First-principles data

Ho2CTe in P63/mmc was studied in HSE06 (remark: 4f levels left out), where its calculated VBM–CBM gap equals 0.0 eV.
Within r2SCAN+rVV10, B1 strontium selenide is found to have a V/N of 30 Å^3/atom. When it is measured, the volume is 30.23 Å³/atom (diffraction).
Li1 Mo1 N2 in R3m was studied in r²SCAN (remark: the magnetic order is undecided), where its largest site-resolved magnetic moment equals 0.12 Bohr magnetons, its Js equals 0.09 T, its magnitude of the spin polarization at the Fermi level equals 32 % and its FM stabilisation energy against the most favourable competing order equals 2 meV per magnetic atom.
Al6 Au1 Sr1 in P4/mmm was studied in r²SCAN, where its V/N equals 20 Å^3/atom.
A (011)-oriented surface of Pt3 Ta1 in Pmmn was studied in r²SCAN, where its E_vac − EF equals 5.3 eV.
Within PBEsol+DMFT at 600 K, Li2Fe2Si4O11 in P-1 is found to have a share of the density of states projected onto magnetic ions at the poorer edge of that gap of 71 %.
Within r2SCAN+U, Ba3Cr2O8 in C2 is found to have a heat of formation of -2.7 eV per atom.
Within r²SCAN, Al1 O3 Rb3 in C2/m is found to have a G of 14 GPa and a Young's modulus (Y) of 37 GPa.
K2 O8 V3 in P4bm was studied in r²SCAN, where its volumetric mass density equals 2.88 g cm⁻³ and its E_coh per atom equals 5.54 eV per atom.
The (0001) surface of IrCu3 in R-3m was studied in r²SCAN, where its surface formation energy equals 1.5 J m-2.
Within AFQMC on the volume (with the RPA's size correction), sodium hexafluorophosphate in Fm3̄m is found to have an AFQMC atomic volume of 14.45 Å^3/atom and a volume correction ΔV/V from AFQMC of 1.2 %. As measured, it has a volume of 13.79 Å³/atom (diffraction).
DyFe6GaGe5 in P-6m2 was studied in r²SCAN (remark: 4f moments left out), where its total magnetic moment per atom equals 0.0 μ_B/atom.